Simulation summary

Compound; Symmetry; experiment; Theory; Remark; Result
spinel manganese thiochromite; Fd-3m; a = 10.06 Å (spinel); vdW-DF2; -; a-axis length 10.305 Å
Bi3O4Cl; C2/c; -; PBE; -; "a-axis length 19.741 Å; unit-cell edge length b 5.795 Å; c 5.822 Å; crystallographic angle β 107.01 °"
gadolinium cuprate; I4/mmm; a = 3.892, c = 11.878 Å (295 K, X-ray diffraction); r²SCAN+rVV10; -; "a-axis length 3.869 Å; c 11.798 Å"
YAH (yttrium orthoaluminate); -; a = 3.678, c = 10.52 Å (hexagonal); HSE06; -; "a-axis length 3.453 Å; c 11.333 Å"
DyCuGe (dysprosium copper germanide); P63mc; a = 4.231, c = 7.179 Å (polycrystal, 300 K, powder XRD); PBEsol; -; "a-axis length 4.209 Å; c 7.086 Å"
Ni3Sn-type InSc3; -; a = 6.42, c = 5.18 Å (X-ray diffraction); MS2; -; "a-axis length 6.380 Å; c 5.211 Å"
copper; -; a = 3.62 Å (fcc, 300 K); LAK; -; a-axis length 3.656 Å
indium antimonide; -; a = 6.474 Å; r²SCANh; -; a-axis length 6.533 Å
ulexite (NaCaB5O6(OH)6·5H2O); -; -; HSEsol; -; "a-axis length 6.549 Å; unit-cell edge length b 8.650 Å; c 12.648 Å; interaxial angle alpha 104.95 °; crystallographic angle β 90.53 °; unit cell angle ∠(a, b) 108.64 °"
TmAu2; I4/mmm; a = 3.644, c = 8.896 Å (diffraction); BEEF-vdW; -; "a-axis length 3.726 Å; c 9.091 Å"
L12 trinickel aluminide; -; a = 3.57 Å (property table); r²SCAN; -; a-axis length 3.532 Å
Ag2RbSbS4; P3221; a = 6.63, c = 16.7 Å (diffraction); HSEsol; -; "a-axis length 6.605 Å; c 16.555 Å"
copper diphosphide; P21/c; a = 5.8, b = 4.806, c = 7.526 Å (X-ray diffraction, on the paper's own axes); HSE06+D3; -; "a-axis length 5.731 Å; unit-cell edge length b 4.726 Å; c 7.399 Å; crystallographic angle β 113.00 °"
CsGdZnTe3 (cesium gadolinium zinc telluride); Cmcm; a = 4.416, b = 16.715, c = 11.699 Å (153 K, X-ray diffraction, on the paper's own axes); revPBE+D3; -; "a-axis length 4.349 Å; unit-cell edge length b 16.690 Å; c 11.573 Å"
titanium(III) oxychloride; Pmmn; a = 3.354 Å (295 K, powder X-ray Rietveld refinement, on the paper's own axes); BEEF-vdW; -; "a-axis length 3.337 Å; unit-cell edge length b 3.906 Å; c 8.321 Å"
chromium(III) fluoride; R-3c; a = 4.989, c = 13.219 Å (VF3 type); rVV10; -; "a-axis length 4.927 Å; c 13.407 Å"
argyrodite-type Ag8SiS6; Pna21; a = 15.024, b = 7.428, c = 10.533 Å (diffraction, on the paper's own axes); vdW-DF-cx; it relaxed far from the starting structure; "a-axis length 14.892 Å; unit-cell edge length b 7.348 Å; c 10.431 Å"
Ta2K3AsSe11; Cc; -; r²SCAN; -; "a-axis length 15.069 Å; unit-cell edge length b 13.179 Å; c 10.060 Å; crystallographic angle β 100.19 °"
Nb2Cs3AsSe11; Cc; -; r²SCAN0; -; "a-axis length 15.420 Å; unit-cell edge length b 14.106 Å; c 10.347 Å; crystallographic angle β 97.70 °"
SmPO4; P21/c; b = 6.89 Å (powder X-ray diffraction, on the paper's own axes); PBE; -; "a-axis length 6.399 Å; unit-cell edge length b 6.969 Å; c 8.116 Å; crystallographic angle β 125.72 °"
sodium chlorate; P213; a = 6.577 Å; HSE06; -; a-axis length 6.621 Å
LiMgVO4 (lithium magnesium vanadium oxide); Cmcm; a = 5.628, b = 8.612, c = 6.238 Å (293 K, diffraction, on the paper's own axes); B3LYP; -; "a-axis length 5.673 Å; unit-cell edge length b 8.624 Å; c 6.242 Å"
chalcopyrite lithium indium telluride; -; a = 6.419, c = 12.486 Å (tetragonal); r²SCAN+D3; -; "a-axis length 6.431 Å; c 12.597 Å"
Na2Ti3O7; P21/m; -; MS2; -; "a-axis length 8.540 Å; unit-cell edge length b 3.788 Å; c 9.126 Å; crystallographic angle β 101.61 °"